Computed values

According to DFT-r2SCAN, C2NTa6 [No. 162] has a magnetic moment of 0.00 Bohr magnetons per atom.
According to VASP (PBEsol), 4H-SiC, doped with 10^20.7 cm⁻³ Al, grown at 2200 °C with anion share 0.8 has a log10 of the free hole concentration p in cm⁻³ of 20.70, an EA − EV of 0.160 eV, a log10(compensating charge concentration [cm^-3]) of 17.86 and a solute supersaturation Δμ of 0.0212 eV.
At the the study of doping limits (r2SCAN, against HSE06's band edges) level, MgRb2SiTe4 [No. 121] shows a CBM energy minus n-type Fermi-level pinning energy of 0.82 eV.
At the DFT-r2SCAN level, ClNaS25Zn25 [No. 146] shows an average volume per atom of 19.9 A^3/atom.
According to HSE (32% exact exchange) with Kumagai-Oba charge correction, C in Al12Ga33In3N48 at −0.45% strain has a depth of the thermodynamic transition level ε(+/−) of 0.306 eV, an effective correlation energy U of 0.538 eV and a defect photoionization energy of 1.05 eV.
At the DFT-r2SCAN level, GePaPt3 [No. 99] shows a calculated band-gap energy of 0.00 eV.
At the DFT-PBE level, AuSiTh [No. 187] shows a heat of formation of -0.79 eV/atom.
In experiments on AuGeY (P63mc), the volume is 20.52 Å³/atom (diffraction). According to DFT-PBE, AuGeY [No. 186] has an average volume per atom of 21.2 A^3/atom.
According to the learned potential PET-MAD (on structures that it relaxed and DFT didn't), AlF6MgNa [No. 74] (ion: Na, by: vacancy) has a Na vacancy migration barrier from a machine-learned potential of 0.15 eV and a Na vacancy migration barrier for 3D diffusion (machine-learning potential) of 0.31 eV.
In the lab, HNa (Fm-3m) shows a density of 1.36 g/cm³ (298 K) and a cohesive energy of 91.8 kcal/mol (298 K). At the DFT-r2SCAN level, HNa [No. 194] shows a crystal density of 1.22 g/cm3, an energy relative to the most stable decomposition products of 37 meV per atom and an atomisation energy per atom of 1.96 eV/atom.
According to DFT-r2SCAN, Si: silicon with 1 As and 1 B added, and 3 Si removed, structure 5c384b has an E_rel (start = 0) of -0.52 eV.
At the DFT-PBEsol level, GaIn3Sb4 (strain: −2%) shows a mixing enthalpy ΔH_mix relative to the binaries of 10.3 meV per atom.